W$_2$MoS$_5$Te (#156)
functional: rVV10
remark: doubtful: the gap is so narrow that the bands may be inverted
CBM effective mass: 0.45 m_e

Ta$_3$TiC$_2$Si$_2$ (#156)
functional: rMS-RPBEl
volume per atom: 13 Å^3/atom

LaSiBi$_2$ (#123), lattice fixed to that of LaGeBi$_2$
functional: LDA (VWN)
calculated bandgap: 0.0 eV

SC16 gallium arsenide
functional: GFN1-xTB (tight binding)
volume per atom: 22 Å^3/atom
observed: GaAs (F-43m): volume = 22.59 Å³/atom (diffraction)

Ru8GaGe2 (Immm)
functional: DFT (PBEsol)
Debye temperature from elastic wave velocities: 359.6 K

L21 MnCo$_2$Al, biaxially strained by -0.8% in the (110) plane
functional: v2-sregTM
net magnetization: 1.0 μB/atom
observed: unstrained MnCo2Al (Fm-3m): saturation moment per atom = 1.018 μB

FeNiF$_6$ (#148), P = 4 GPa
functional: r2SCAN meta-GGA
net magnetization: 0.8 μB/atom

AsSb (#225)
functional: RPA@r2SCAN
ΔE$_f$: 0.1 eV/atom

ordered Sc$_{4.5}$In$_{1.5}$N (#164)
functional: WC
remark: doubtful: it includes the strain energy of another functional's geometry
ΔE$_f$: -1.0 eV/atom

TaAl2 (P6422)
functional: DFT (PBEsol)
volume per atom: 16 Å^3/atom

ZnIn$_4$P$_4$O (#160)
functional: SevenNet-0 (machine-learned potential)
remark: without LO-TO splitting
maximum zone-center phonon frequency (no LO-TO splitting): 462 cm^-1

MgNi$_2$Ga (#225)
functional: r2SCAN meta-GGA
volume per atom: 13 Å^3/atom

BaCdAg2Te2F2 (P4mm)
functional: DFT-LDA
N(E) within ~0.2 eV of E$_F$: 0.202 states/eV per atom

double perovskite Cs$_2$NaSmCl$_6$
functional: PET-OMat-S (machine-learned potential)
ΔE$_f$: -2.3 eV/atom

Ru$_7$Pt (#42)
functional: PET-OMat-S (machine-learned potential)
ΔE$_f$: 0.0 eV/atom

InSb$_3$Se$_2$Te$_4$ (#44)
functional: DFT-LDA
remark: doubtful: it includes the strain energy of another functional's geometry
ΔE$_f$: -0.1 eV/atom

C$_{18}$H$_{12}$P$_4$ (#2), P = 1 GPa
functional: rev-vdW-DF2
hole effective mass (harmonic mean over directions): 1.049 m_e

BiSe2 (P-1)
functional: rVV10
calculated bandgap: 0.3 eV

Bi$_2$CN$_2$O$_2$ (#164)
functional: r2SCAN meta-GGA
unit-cell parameter a: 3.918 angstrom
unit-cell edge length c: 8.238 angstrom
ρ: 7.429 g/cc
average nearest-neighbor distance ⟨d$_{NN}$⟩: 1.837 angstrom

Ti$_6$Co$_5$Ni (#71)
functional: MACE-MPA-0 (machine-learned potential)
frequency of the lowest Γ-point optical mode (negative values denote imaginary frequencies): 56.45 cm^-1

Au5Sn (R32), +3% biaxial strain in the (0001) plane
functional: PET-OMat-S (machine-learned potential)
strain energy: 6.766 meV atom⁻¹
average of the two in-plane principal stresses (tension taken as positive): 1.694 GPa

In4AsP3S8Se8 (C2)
functional: HSE06 hybrid DFT
calculated E$_g$ (direct): 2.602 eV

Ni$_3$Te$_4$ (#12)
functional: DFT-LDA
N(E) within ~0.2 eV of E$_F$: 0.581 states/eV per atom

Hg$_6$SSe$_2$Te$_3$ (#25)
functional: DFT (PBEsol)
frequency of the lowest Γ-point optical mode (negative values denote imaginary frequencies): 16.17 cm^-1